First-principles data

| Formula | Space group | System | Theory | Volume [Å³ per atom] | experiment |
|---|---|---|---|---|---|
| ZnCaGe | P6$_{3}$mc, #186 | P = 0.5 GPa | SG4 | 19.9 | - |
| cinnabar-type cadmium telluride | - | - | AM05 | 30.9 | CdTe (F-43m): volume = 34.01 Å³/atom (diffraction) |
| SrMgZn2Ga2 | P-3m1 | - | PET-OMAD-S (machine-learned potential) | 20.2 | - |
| cobalt diantimonide | I4/mcm, #140 | - | MACE-MPA-0 (machine-learned potential) | 19.6 | - |
| Sn$_{2}$Ge$_{3}$C | P3m1, #156 | biaxial ε$_{∥}$ = +1.2%, (10$\bar{1}$0) plane | DFT-PBEsol | 22.6 | - |
| SnSc$_{2}$Se | R$\bar{3}$m, #166 | - | DFT-PBEsol | 21.6 | - |
| Cu3P2 | P-4m2 | - | MACE-MPA-0 (machine-learned potential) | 14.3 | - |
| Na2HgTe2 | I4/mmm | - | DFT-PBEsol | 35.8 | - |